Calculated properties

crystal  space group  system  experiment  functional  remark  result
Br5ClPb2Zn  Cm  -  -  r2SCAN meta-GGA  without LO-TO splitting  highest phonon wavenumber at q = 0 (without LO–TO splitting) 227 1/cm
CsCl-type MnZn  -  -  -  PET-OMat-S (machine-learned potential)  without LO-TO splitting  highest phonon wavenumber at q = 0 (without LO–TO splitting) 225 1/cm
O6Sc2SrTi  P-3m1  lattice fixed to that of SrSc2HfO6  -  DFT (PBEsol)  -  nearest-neighbor distance averaged over all atoms 2.080 Å; average Ti-site bond length (8 nearest neighbors) 2.157 Å
B2Hf2W  P4/mbm  -  -  DFT (PBEsol)  without LO-TO splitting  highest phonon wavenumber at q = 0 (without LO–TO splitting) 606 1/cm
AlCuInLiS3Te  P1  -  -  DFT (PBEsol)  -  longitudinal wave velocity of the polycrystalline aggregate 4.483 km/s; polycrystalline transverse sound velocity 2.305 km/s; Debye temperature (elastic) 274.2 K
RbSi  P-62m  -  RbSi (P-43n): volume 34.66 Å³/atom (293 K, diffraction)  AM05  -  mean atomic volume 46 Å³/atom
Li2Na2SeTe  P4mm  -  -  PBEsol+SOC  -  mean atomic volume 23 Å³/atom
Ga5P4Sb  Imm2  -  -  r2SCAN meta-GGA  -  mean atomic volume 22 Å³/atom
BaYPd2Ga2  P-3m1  -  -  r2SCAN meta-GGA  -  average DOS within approximately ±0.2 eV of the Fermi level 0.713 states/eV per atom; direction-averaged Drude plasma frequency 4.335 eV; intraband plasma frequency ωp (E ∥ ab) 5.035 eV; unscreened plasma frequency along c 2.387 eV; (ρλ)_avg over directions 14.87 10⁻¹⁶ Ω m²; in-plane ρλ product 11.70 10⁻¹⁶ Ω m²
AgH6Rb2Rh  P-3m1  biaxially strained by -1.5% in the (0001) plane  -  PBEsol+DMFT  -  largest local d moment surviving at long times in the paramagnet 0.000 μB; largest equal-time local magnetic moment of any d shell 1.070 μB
Ta2NbCN2  Pm  +4.5% shear strain between [100] and [010]  -  DFT (PBEsol)  without LO-TO splitting  highest phonon wavenumber at q = 0 (without LO–TO splitting) 743 1/cm
AuLuPd2  C2/m  -  -  HSE06 hybrid DFT  -  mean atomic volume 17 Å³/atom
alpha-ThSi2-type Ge2La  I41/amd  +1.5% [001] uniaxial strain  -  DFT (PBEsol)  without LO-TO splitting  highest phonon wavenumber at q = 0 (without LO–TO splitting) 218 1/cm
Si5Sn  P3m1  under biaxial strain of +3% in the (0001) plane, other dimensions fixed  -  DFT (PBEsol)  -  E_strain 22.58 meV atom⁻¹; avg. in-plane stress (+ = tension) 5.193 GPa
Hg4Zn4Se5S3  P1  -  -  vdW-DF3-opt1  -  mean atomic volume 24 Å³/atom
rock salt CdS  -  -0.5% [111] uniaxial strain  -  MACE-MPA-0 (machine-learned potential)  -  E_strain 0.128 meV atom⁻¹; uniaxial tensile stress (negative in compression) -0.394 GPa